We ran HSE06+D3(BJ) on C8H6N2O2Te4 (space group #2) (+3% biaxial strain in the (010) plane) and found that its calculated direct band gap is 0.430 eV.
We ran MACE-MPA-0 (machine-learned potential) on MnS (space group #136) (at 7.5 GPa) and found that its average volume per atom is 16 Å³/atom. In the lab, MnS (F-43m) at ambient pressure shows a volume of 21.95 Å³/atom (diffraction).
When TiVPtTe6 (space group #8) is calculated with rev-vdW-DF2, the magnetic moment is 0.2 Bohr magnetons per atom.
When Cd2Pb3S3Se2 (space group R-3m) is calculated with PET-OMat-S (machine-learned potential), the stiffness matrix element C44 is 23.65 GPa, the polycrystalline Poisson's ratio ν (Hill average) is 0.339, the v_L (polycrystal) is 3.392 km/s, the v_t (polycrystal) is 1.676 km/s and the Debye temperature from elastic constants is 190.0 K.
We ran PBEsol on Ta4Ti3W (space group #123) and found that its E_f is 0.1 eV per atom.
When In2GaAlN4 (space group Amm2) (+1% uniaxial strain along [100]) is calculated with PBEsol, the median energy of optical excitations is 5.700 eV, the elastic strain energy is 0.846 meV/atom and the uniaxial stress (+ tensile, − compressive) is 2.073 GPa.
We ran rev-vdW-DF2 on SnBr2I2 (space group C2/c) (at 2 GPa) (remark: doubtful) and found that its CBM effective mass is 1.18 m_e.
When Ni8Al (space group I4/mmm) is calculated with PBEsol, the magnetic moment is 0.3 Bohr magnetons per atom.
We ran r²SCAN on Fe4Ge (space group #87) (spins up-up-down) (remark: doubtful) and found that its energy referenced to the calculation started from parallel spins is 364.6 meV per Fe atom.
When VTa8 (space group #139) is calculated with r²SCAN, the average volume per atom is 18 Å³/atom.
We ran r²SCAN on NaCa3Ta4N8 (space group #166) (+0.75% uniaxial strain along [11-20]) and found that its density of states within about 0.4 eV of the Fermi energy is 0.295 states/eV per atom, its elastic strain energy is 0.769 meV/atom and its uniaxial stress (+ tensile, − compressive) is 2.900 GPa.
When Pb4MgS2Se3 (space group #166) is calculated with PBEsol, the average volume per atom is 26 Å³/atom.
We ran r²SCAN+D3(BJ) on LiH3NBr (space group #4) (on the lattice of LiH3NI) and found that its hole eff. mass (directional harmonic avg.) is 2.059 m_e.
We ran optB88-vdW+SOC on BaVH6 (space group R-3) and found that its density of states within about 0.2 eV of the Fermi energy is 0.634 states/eV per atom, its highest spin magnetic moment among all atomic sites is 1.051 μB and its maximum on-site orbital magnetic moment (absolute value) is 0.058 μB.
We ran r²SCAN on ordered Mg0.25Hg0.75S (space group #215) and found that its hole eff. mass (directional harmonic avg.) is 0.266 m_e, its G_VRH is 15.74 GPa, its E_VRH is 43.35 GPa, its stiffness matrix element C11 is 70.15 GPa and its stiffness matrix element C12 is 53.01 GPa.
When Ge2SeTe (space group Cm) is calculated with HSE06, the CBM effective mass is 0.27 m_e.